Computed values

Formula & Symmetry & System & measured & Theory & Theoretical smallest direct gap [eV] \\
\hline
rutile SnO2 & P42/mnm & (100) surface, 4.8 Å film & bulk SnO2 (P42/mnm): band gap = 3.6 eV (300 K, optical) & DFT-HSE06 & 3.455 \\
MgCdS2 & P3m1 & - & - & DFT-HSE06 & 2.963 \\
RbAu & Pm$\bar{3}$m, no. 221 & - & - & PW91 & 1.882 \\
C$_3$Si & R3m, no. 160 & - & - & DFT-PBE & 3.082 \\